We ran r²SCAN on AgCuBi₂S₂Te₂ (space group C2) and found that its average Bi-site bond length (4 nearest neighbors) is 2.892 Å.
When LiK2AlCl6 (space group Fm-3m) is calculated with PBEsol, the B0 is 28 GPa.
When YCoRuP₂ (space group F222) is calculated with r²SCAN-L, the density of electronic states g(E) within roughly 0.4 eV on either side of the Fermi level is 0.526 states/eV per atom.
When Y₂Sb (space group P4/nmm) is calculated with r²SCAN, the average volume per atom is 28 A^3/atom.
When BeCd₂HgTe₄ (space group I4̄2m) is calculated with HSE06, the ΔHf is -0.5 eV atom⁻¹.
When AlB2-type HfB2 (space group P6/mmm) is calculated with TM, the average volume per atom is 10 A^3/atom. When it is measured, the volume is 9.90 Å³/atom (diffraction).
When YCuZnAl (space group R3m) (with the lattice vectors of CaCuZnAl) is calculated with LDA, the density of electronic states g(E) within roughly 0.2 eV on either side of the Fermi level is 0.557 states/eV per atom and the mean carrier speed at the Fermi energy is 4.876 10⁵ m/s.
When Sc4Au6CuAg (space group I4mm) is calculated with PBEsol, the polycrystalline longitudinal sound velocity is 4.018 km/s, the S-wave velocity of the polycrystalline material is 2.004 km/s and the Debye temperature from elastic constants is 257.8 K.
When Cd₅STe₃Se (space group P1) is calculated with PBEsol, the average volume per atom is 31 A^3/atom.
We ran HSE06 on Na₂CdSnS₄ (space group I4̄) (+1.12% shear deformation between [110] and [001]) and found that its calculated bandgap energy is 3.0 eV.
When Rh₂ZnGe (space group P4/mmm) is calculated with LDA, the density of electronic states g(E) within roughly 0.2 eV on either side of the Fermi level is 0.371 states/eV per atom and the mean carrier speed at the Fermi energy is 4.545 10⁵ m/s.
When CoNi₅ (space group P6̄2m) is calculated with SevenNet-0 (machine-learned potential) (remark: without LO-TO splitting), the highest Γ-point phonon frequency is 315 cm⁻¹.
We ran PET-OMat-S (machine-learned potential) on KInO₂ (space group R3m) and found that its average lattice thermal conductivity at 300 K is 7.651 W/m·K, its κ_lat ⊥ c at 300 K is 9.116 W/m·K, its c-axis κ_lat at 300 K is 4.720 W/m·K and its orientation-averaged phonon thermal conductivity at 300 K for isotopically pure material is 7.687 W/m·K.
We ran r²SCAN+D3(BJ) on LuSb₂O₄Cl (space group P4/mmm) (+0.8% equibiaxial strain in (100)) and found that its static dielectric constant ε0 is 35.
When Cu₄Hg₂SiGeS₈ (space group Pm) is calculated with HSE06, the lowest optical phonon frequency at Γ (imaginary shown as negative) is 36.08 cm⁻¹.
When Zn₂Cd₃In₂S₈ (space group F222) is calculated with r²SCAN, the average ε∞ is 5.492 and the directionally averaged long-wavelength refractive index is 2.344.